Calculated properties

* BCo$_{2}$Fe [Pnma, no. 62]: r2SCAN site magnetic moment (max.) 2.79 μ_B, magnetic polarization J 1.71 T, spin polarization ratio at the Fermi energy (absolute value) 54 %
* Cs$_{3}$S$_{3}$Tm [C2/m, no. 12]: r2SCAN+rVV10 (remark: 4f levels left out) calculated band gap 2.81 eV
* Cd$_{2}$MgO$_{3}$ [Cmc2$_{1}$, no. 36]: r2SCAN highest principal lattice thermal conductivity (LTC) at room temperature from an r2SCAN phonon BTE calculation 11.09 W/m-K
* chalcopyrite GaLiTe$_{2}$ [I-42d, no. 122]: HSE06, on the structure from r2SCAN, of the electrons alone, at long wavelengths birefringence Δn calculated with HSE06 0.099, refractive index from the HSE06 hybrid functional 2.528
* AlAuS$_{2}$ [R-3m, no. 166]: HSE06 formation energy per atom -0.84 eV/atom
* B$_{2}$C$_{6}$Ca [Fmm2, no. 42]: r2SCAN with the gap of HSE06, with independent particles largest principal value of the long-wavelength refractive index n$_{∞}$ 3.52, Wemple–DiDomenico oscillator energy 2.1 eV
* CaRhSi$_{2}$ [Cmcm, no. 63]: r2SCAN calculated band gap 0.00 eV
* CaNdAl3O7 [Cmm2]: fully quasi-harmonic phonons in HSE06 (with r2SCAN's k-mesh correction) α$_{V}$/3 (300 K, full QHA, HSE06) 8.4 ppm/°C
* B2 MnZn [Pm-3m], double counting: following, bands: r2scan, kelvin: 600: r2SCAN+DMFT at 600 K resistivity change with the assumed scattering rate scaled by 0.1 1 %, DMFT-calculated S²/ρ in the PM phase at 600 K 0.4 μW/(cm K²), paramagnetic-state electron thermal conductivity at 600 K from dynamical mean-field theory 6.6 W/m-K
* Mg$_{2}$N$_{3}$V [Cmc2$_{1}$, no. 36]: AMSET without the carriers' screening of phonons (r2SCAN's bands fitted to HSE06's, with spin-orbit coupling) polar optical phonon (POP) fraction of intrinsic hole scattering at 900 K 75 %, AMSET p-type PF_best/PF_worst at 900 K and the optimal doping for the best axis 4.2, maximum p-type power factor along the best axis at 900 K from AMSET 14.9 μW/(cm K²), AMSET electrical conductivity at 900 K for a hole concentration of 10¹⁹ cm⁻³ 3 S/cm, AMSET carrier mobility at a p-type doping level of 10¹⁹ cm⁻³ and T = 900 K 2 cm² V⁻¹ s⁻¹
* Nb$_{2}$O$_{9}$Sr$_{4}$ [P6$_{3}$/m, no. 176]: G0W0 from r2SCAN, with spin-orbit coupling where it matters, averaged at 300 K, over all directions G0W0 avg. electron mass m* 2.32 m0
* xenotime-type AsLuO$_{4}$: HSE06 V/N 12.7 Å^3/atom; vs experimental value: volume 12.53 Å³/atom (diffraction)
* hexagonal Li$_{2}$O$_{2}$ [P6$_{3}$/mmc, no. 194]: r2SCANh, of the electrons alone, at long wavelengths birefringence magnitude 0.269, refractive index 1.653
* SbSe$_{2}$ [C2/m, no. 12]: a calculation of effective masses (r2SCAN on HSE06's structure, without spin-orbit coupling) splitting between the top two valence bands at the VBM 0.21 eV
* CdSTeZn [R3m, no. 160], start: r²SCAN: G0W0 from r2SCAN minimum direct band gap E$_{g}$ (G0W0 on r2SCAN) 1.84 eV, G₀W₀/r²SCAN gap difference E$_{g}$(direct) − E$_{g}$(fundamental) 0.00 eV
* Cd$_{2}$MgSe$_{3}$ [Imm2, no. 44]: QSGW calculated band gap 3.13 eV